{"compound": "Zn2Cd3Se2Te3", "space_group": "R3m, #160", "method": "HSE06 hybrid DFT", "calculated E_g^dir [eV]": 1.219}
{"compound": "nitrogen oxychloride", "space_group": "Pnma, #62", "method": "HSE06+D3(BJ)", "calculated bandgap [eV]": 2.73}
{"compound": "ordered TiP0.5Sb0.5", "space_group": "P6_3/mmc, #194", "method": "AM05", "density of states N(E) averaged over approximately E_F ± 0.2 eV [states/eV per atom]": 0.362}
{"compound": "Cu2InCd3Mg2", "space_group": "C222, #21", "system": "lattice fixed to that of Mg2Cd3AgCu2", "method": "vdW-DF-C09", "remark": "doubtful", "density of states N(E) averaged over approximately E_F ± 0.2 eV [states/eV per atom]": 0.350}
{"compound": "elpasolite YbNaCs2Cl6", "system": "biaxially strained by +1.2% in the (001) plane", "method": "SOGGA11-X", "remark": "4f levels left out", "calculated E_g^dir [eV]": 8.300}
{"compound": "AlIr2Ta2", "space_group": "P4/mbm, #127", "method": "DFT (PBEsol)", "mean atomic volume [A^3/atom]": 16.6}
{"compound": "InPS", "space_group": "C2/m", "method": "rev-vdW-DF2", "average electron effective mass [m0]": 0.23}
{"compound": "tetragonal scheelite bismuth orthovanadate", "system": "biaxially strained by +0.8% in the (001) plane", "method": "r2SCAN meta-GGA", "average electron effective mass [m0]": 1.15}
{"compound": "GaAu2Mg", "space_group": "Fm-3m, #225", "expt.": "GaAu2Mg (P63/mmc): volume 17.91 Å³/atom (297 K, diffraction)", "method": "r2SCAN meta-GGA", "mean atomic volume [A^3/atom]": 17.0}
{"compound": "Zr2PtSiGe", "space_group": "I4/m", "method": "PET-OMat-S (machine-learned potential)", "VRH shear modulus G [GPa]": 75.10, "VRH Young's modulus [GPa]": 193.0, "C11 [GPa]": 250.9, "C12 [GPa]": 83.89, "C13 [GPa]": 119.7, "C33 [GPa]": 198.8}
{"compound": "Sc4CaBaO8", "space_group": "F-43m, #216", "method": "DFT (PBEsol)", "mean atomic volume [A^3/atom]": 14.0}
{"compound": "HfCdCu3O6", "space_group": "R3m, #160", "method": "r2SCAN meta-GGA", "mean atomic volume [A^3/atom]": 12.9}